ZnIrF6 (zinc iridium fluoride) (R-3, no. 148) / DFT-PBEsol / mean atomic volume 12.4 Å^3/atom
Fe12GaGe3 (iron gallium germanide) (Imm2, no. 44), spins ferromagnetic / DFT-PBEsol / formation energy -0.14 eV/atom
ZnGa2Se4 (R3m) / vdW-DF3-opt2 / density of states N(E) averaged over approximately E_F ± 0.2 eV 0.114 states/eV per atom
USiS (P4/nmm) / HISS / net spin moment 0.66 μB/atom
manganese aluminium boride MAB phase, +2.4% biaxial strain in the (001) plane / DFT (LDA) / density of states N(E) averaged over approximately E_F ± 0.2 eV 0.672 states/eV per atom / spin polarization near the Fermi level 11.78 % / largest local spin magnetic moment μ_spin 0.399 μB [expt.: unstrained Mn2AlB2 (Cmmm): ordered moment 0.71 μB (for Mn, 1.6 K, neutron powder diffraction)]
intermetallic UCuSn (P63/mmc, no. 194), +3% biaxial strain in the (0001) plane, other dimensions held / DFT-PBEsol / density of states N(E) averaged over approximately E_F ± 0.2 eV 1.363 states/eV per atom / spin polarization near the Fermi level 42.64 % / largest local spin magnetic moment μ_spin 2.161 μB / total energy per atom referenced to zero strain 25.84 meV atom⁻¹ / direction-averaged in-plane stress σ_ip (positive for tension) 6.662 GPa
Ti2Cu3 (P4/nmm), +3.6% biaxial strain in the (001) plane / BLYP / net spin moment 0.05 μB/atom
Cd3Hg2Zn3S8 (cadmium mercury zinc sulfide) (P3m1, no. 156), -0.5% uniaxial strain along [0001] / hybrid DFT (HSE06) / calculated smallest direct gap 1.628 eV
manganese silicon telluride (P-31c, no. 163) / DFT (r2SCAN) (remark: not the ground state) / lattice constant a 7.075 angstrom / length of lattice vector c 14.46 angstrom / crystal density 5.226 g/cc / average nearest-neighbor distance ⟨d_NN⟩ 2.599 angstrom [expt.: a = 7.032, c = 14.249 Å (300 K, powder XRD)]
intermetallic PdCu2Li2 (R-3m, no. 166) / DFT-PBEsol / wavenumber of the lowest-lying optical phonon at the Brillouin zone centre (negative if imaginary) 109.4 cm⁻¹
W2Pb2S5Se3 (P3m1, no. 156), at 1.5 GPa / hybrid DFT (HSE06) / calculated VBM–CBM gap 0.00 eV
intermetallic WNi2 (C2/m, no. 12) / DFT-PBEsol / density of states N(E) averaged over approximately E_F ± 0.2 eV 0.867 states/eV per atom / G_VRH 103.3 GPa / Young's modulus E in the Hill approximation 275.2 GPa / Voigt-Reuss-Hill Poisson ratio ν_VRH 0.332 / polycrystalline longitudinal elastic wave velocity v_l 5.449 km/s / transverse acoustic velocity v_T in polycrystalline form 2.735 km/s